Hf2PtS5Se, 2D slab, -1% uniaxial strain in its plane, at right angles to a shortest lattice vector / PBE / strain energy E_s: 0.668 meV/atom / σ_2D (uniaxial, tensile positive): -0.523 N/m
V2WMoS8 (P-6m2), -1.5% biaxial strain in the (0001) plane / LDA (remark: doubtful) / strain energy E_s: 6.706 meV/atom / average in-plane stress (σ_xx + σ_yy)/2 (tensile > 0): -4.568 GPa
FeMnPd2 (No. 119) / r2SCAN+rVV10 / net magnetization: 0.19 Bohr magnetons per atom
ordered In0.25Ga0.75Se0.75S0.25 (No. 156), at 4 GPa / GW (G₀W₀@PBE) / calculated bandgap: 1.29 eV
ordered Sc0.5Al0.5BN2 (No. 6) / PBE / static dielectric constant ε_0: 15.4
O5SbTa (No. 38), -0.8% uniaxial strain along [010] / PBEsol / conduction-band effective mass: 0.47 m_e
ordered Nb0.5Ta0.5MoS4 (No. 187), at 1 GPa / GFN1-xTB (tight binding) / calculated bandgap: 0.00 eV
BaB6 (Pm-3m) / PBE (remark: without LO-TO splitting) / highest optical phonon frequency at Γ: 1100 cm^-1
Ba4GaO8Ta (No. 12) / PBE / calculated minimum direct energy gap: 3.305 eV
Ni3Pt3Si2 (No. 47) / PBE / formation enthalpy: -0.43 eV per atom
CsHf2O6Sc (No. 123) / MACE-MPA-0 (machine-learned potential) / minimum optical phonon frequency ω_min at the Γ point (imaginary modes negative): -305.7 cm^-1
YScN2 (Cm) / HSEsol (remark: doubtful: the step to a band edge, which was taken from another method's bands, may not hold here) / calculated bandgap: 0.82 eV
Ni4PtTi5 (No. 123), on the lattice of PtNi4Al5 / PBEsol / average nearest-neighbor distance ⟨d_NN⟩: 2.498 Å / average distance from the Ti site to its first coordination shell: 2.592 Å
LiInO2 (I41/amd) / rSCAN / orientationally averaged effective hole mass (harmonic average): 0.968 m_e
BaCaSi4 (P2/m), -1% uniaxial strain along [010] / PBEsol / DOS within ~0.2 eV of E_F: 0.192 states/eV per atom
HgPb2SnTe4 (No. 123), +4.5% biaxial strain in the (110) plane / PET-MAD-S 1.6 (machine-learned potential) / strain energy E_s: 32.58 meV/atom / average in-plane stress (σ_xx + σ_yy)/2 (tensile > 0): 3.135 GPa
ordered YIn0.5Ga0.5Se3 (No. 187), at 6 GPa / PBEsol / calculated bandgap: 0.00 eV
ordered Sn0.25Si0.75C (No. 215), +1% biaxial strain in the (111) plane / PBEsol / static dielectric constant ε_0: 11.7
LiAuSn2 (P-3m1), -1% uniaxial strain along [0001] / CHGNet 0.3.0 (machine-learned potential) / volume per atom: 23.6 A^3/atom
PtS4Zr (No. 10) / PBE+D3(BJ) / volume per atom: 19.7 A^3/atom
NaLaW2O8 (I-4), +3% uniaxial strain along [001] / PBE / conduction-band effective mass: 1.78 m_e
AgAuCu3Al5 (Cm), -2% biaxial strain in the (100) plane / PET-OMat-S (machine-learned potential) / strain energy E_s: 6.893 meV/atom / average in-plane stress (σ_xx + σ_yy)/2 (tensile > 0): -3.588 GPa
N2NbZr (No. 123) / PBEsol / theoretical density: 7.915 g/cm^3 / average nearest-neighbor distance ⟨d_NN⟩: 2.231 Å / lattice constant a: 3.156 Å / c-axis length: 4.470 Å / ⟨d_NN⟩ (Nb site, 6-fold coordination): 2.232 Å
Co8Ta3Ti (No. 156) / EAM (force field) / Hill shear modulus: 62.68 GPa / Young's modulus (Voigt–Reuss–Hill average): 168.9 GPa / c11: 280.9 GPa / c12: 139.5 GPa / c13: 132.4 GPa / c33: 289.6 GPa
Zn2HgS2Se (P3m1) / PBEsol / bulk modulus: 65 GPa
CSi2 (Imma) / PBEsol / formation enthalpy: 0.37 eV per atom
MgO6V2 (No. 12) / PBEsol / theoretical density: 3.118 g/cm^3 / average nearest-neighbor distance ⟨d_NN⟩: 1.737 Å / lattice constant a: 9.867 Å / unit cell dimension b: 3.462 Å / c-axis length: 7.000 Å / angle between the a and c axes of the conventional cell: 98.13 deg [expt.: a = 9.296, b = 3.5, c = 6.741 Å (monoclinic brannerite-type, powder XRD, on the paper's own axes)]
MoReS8W2 (No. 187), +1.5% shear strain between [1-100] and [0001] / PBE+D3(BJ) / net magnetization: 0.03 Bohr magnetons per atom
ordered VTa0.5Nb0.5O4 (No. 12), +3% uniaxial strain along [100] / PBE / longest Nb–neighbour distance in the first coordination sphere: 2.017 Å / mean transverse strain ε_trans: -1.128 %
ordered Ge0.25Si0.75O2 (No. 150) / PBE0@PBE / calculated bandgap: 6.58 eV
GaSbSeTe2, 2D slab / PBE (remark: doubtful) / EA: 4.42 eV
C4Ta3W (No. 2), C2/m order with 42% unlike pairs / LDA / volume per atom: 10.7 A^3/atom